Computed values

## Cu3AsS4 (I-42m)
HSE06 hybrid DFT results
calculated band gap: 0.7 eV
expt.: band gap 1.2 eV

## AgTaWO6 (Ima2)
G0W0 from r2SCAN results
calculated band gap by G0W0: 4.11 eV

## Sr3AlSb3 (Cmce), elements: metals
DFT-LDA results
remark: another defect is cheaper
energy of the cheapest swap of two unlike atoms: 2.79 eV

## NiOsSb4 (110) surface (C2/m), spin polarization neglected
r2SCAN+rVV10 results
surface energy: 1.0 J/m²